DFT results

orthorhombic perovskite ScAlO$_3$
functional: GW (G₀W₀@r2SCAN)
calculated band gap: 7.70 eV

HgCd$_4$Te$_5$ in R3m, rhombohedral
functional: HSE06
calculated smallest valence-to-conduction band separation at the same k-point: 0.97 eV
mass density: 6.05 g/cm3
decomposition energy (negative if stable): 1 meV/atom
expt.: HgCd4Te5 (alloy, F-43m): band gap = 1.05 eV (300 K, optical transmission)

Fe$_8$Zn in I4/mmm, tetragonal
functional: r²SCAN
principal plasma energy ratio ħω_p,mid/ħω_p,max: 0.89
solar-weighted absorptance of a planar surface: 37 %
luminous transmittance in daylight (10 nm film): 24 %
LSPR quality factor −ε′/ε″ (λ = 250 nm): 0.69
reflectivity at 250 nm: 52 %
reflectance contrast between polarisations at 250 nm: 2 points

La$_6$MoO$_{12}$ in R$\bar{3}$, rhombohedral
functional: r2SCAN+rVV10
calculated smallest valence-to-conduction band separation at the same k-point: 2.76 eV

HfCu2 in Imma
functional: r²SCAN
shear modulus G: 44 GPa
modulus of elasticity: 121 GPa

ZnBeO$_2$ in Pna2$_1$, orthorhombic, temperature: 300
functional: HSE06
phonon thermal conductivity along c at room temperature from Boltzmann transport calculations with the HSE06 hybrid functional: 23.92 W m-1 K-1

Fe4O5 in Cmcm
functional: r2SCAN+U
heat of formation: -1.54 eV/atom

Li$_4$YAs$_2$ in R$\bar{3}$m, rhombohedral
functional: G₀W₀@r2SCAN
excited-electron lifetime at 2 eV from one-shot GW: 3.4 fs
G₀W₀ IMFP for 2 eV electrons: 1.5 nm
G₀W₀ IMFP for 5 eV electrons: 0.8 nm
τ$_h$ at 2 eV (G₀W₀): 12.4 fs
G0W0 hole inelastic mean free path at 2 eV: 5.0 nm